1. Lu3Al5O12 (Ia-3d): HSE06 theoretical direct band gap 6.65 eV, theoretical E$_{gap}$ with SO coupling 6.62 eV, calculated density 6.70 g cm⁻³, energy above the lowest-energy combination of other phases -27 meV atom⁻¹ [experiment: optical gap = 7.5 eV (garnet, Ce3+-activated phosphor host), density = 6.67 g/cm³ (garnet)]
2. Ag16Hg7Sn8WSe32 (P1): r2SCAN+rVV10 calculated density 6.43 g cm⁻³, energy above the lowest-energy combination of other phases 65 meV atom⁻¹, cohesive energy per atom 3.02 eV atom⁻¹
3. monoclinic Ag$_{2}$ZnSiTeS$_{3}$ (Cm): r2SCAN calculated density 4.87 g cm⁻³, energy above the lowest-energy combination of other phases 104 meV atom⁻¹, cohesive energy per atom 3.34 eV atom⁻¹
4. ThRu2SiC (Cmcm), no spin: r2SCAN ΔE$_{f}$ -0.7 eV atom⁻¹
5. (031)-oriented orthorhombic YPdGe surface (Imm2): RPBE (remark: on the Y3PdGe2 side of (031), next to Y) RPBE energy barrier for O$_{2}$ dissociation from the molecularly adsorbed state 0.092 eV
6. (112)-oriented orthorhombic calcium zirconate surface (Pnma): r2SCAN+U surface energy 1.4 J/m^2
7. triclinic Hf$_{7}$N$_{8}$ (P$\bar{1}$): r2SCAN+rVV10 volume 12 A^3/atom
8. tetragonal WBe$_{12}$ (I4/mmm): r2SCAN magnetic moment 0.0 μB/atom
9. (001)-oriented orthorhombic FeCo$_{5}$Ga$_{6}$ surface (Immm): r2SCAN (remark: on the CoGa side of (001), with the saddle 0.42 eV below the gas) r2SCAN E$_{act}$ for surface dissociation of H$_{2}$ (gas-phase initial state) 0 eV
10. CaF2-type cobalt disilicide: r2SCAN volume 12 A^3/atom [experiment: volume = 12.87 Å³/atom (diffraction)]
11. Mn5Si3-type Zr$_{5}$Si$_{3}$: r2SCAN ΔE$_{f}$ -0.9 eV atom⁻¹ [experiment: formation enthalpy = -613 kJ/mol]
12. monoclinic Sr$_{3}$TaO$_{6}$ (P2$_{1}$/c): r2SCAN+rVV10 (remark: the magnetic order is undecided) maximum local magnetic moment 0.23 μ_B, volume magnetization μ$_{0M}$ 0.08 T, min(E$_{non}$-FM) − E$_{FM}$ 2 meV per magnetic atom
13. triclinic CrSb$_{3}$C$_{8}$N$_{8}$H$_{20}$F$_{24}$ (P1): r2SCAN+rVV10 bulk modulus 19 GPa
14. monoclinic Zn$_{4}$V$_{2}$O$_{9}$ (P2$_{1}$), In on the vanadium site: the study of a defect (r2SCAN, against HSE06's band edges, with one trapped carrier's self-interaction removed) ΔE$_{f}$ of the defect at midgap under optimal growth conditions for its formation 2.43 eV
15. CdGaON (Pca21), Na on Cd's site: the study of a defect (r2SCAN, against HSE06's band edges, with one trapped carrier's self-interaction removed) ΔE$_{f}$ of the defect at midgap under optimal growth conditions for its formation 1.97 eV
16. trigonal LiCePd$_{2}$As$_{2}$ (P$\bar{3}$m1): r2SCAN magnetic moment 0.0 μB/atom
17. tetragonal ZrSnTe (P4/nmm): r2SCAN volume 25 A^3/atom
18. rhombohedral Th$_{2}$C (R$\bar{3}$m): vdW-DF3-opt2 magnetic moment 0.0 μB/atom
19. monoclinic Ba$_{2}$GeTe$_{2}$Se$_{2}$ (P2$_{1}$/m): r2SCAN+rVV10 equilibrium crystal shape (ECS) elongation 1.01, equilibrium morphology flatness 1.219, relative area of the most exposed facet family in the Wulff construction 38 %, Wulff-averaged surface energy 0.37 J/m^2, formation energy E$_{f}$ of 5 nm NPs -1.345 eV atom⁻¹, sphericity (Wulff construction) 0.88
20. trigonal Ca$_{24}$FeRu$_{5}$O$_{36}$ (P$\bar{3}$): r2SCAN bulk modulus 119 GPa
21. orthorhombic ZnAlPSe (Pmn2$_{1}$): r2SCAN+rVV10 ΔE$_{f}$ -0.8 eV atom⁻¹
22. (001)-oriented tetragonal TbNb$_{2}$Al$_{4}$ surface (I4/mmm): r2SCAN surface energy 1.9 J/m^2
23. orthorhombic RuGa$_{2}$ (Fddd): evGW0 from r2SCAN minimum direct band gap (evGW0) 1.39 eV
24. CeIr2 (Fd-3m): r2SCAN ΔE$_{f}$ -0.8 eV atom⁻¹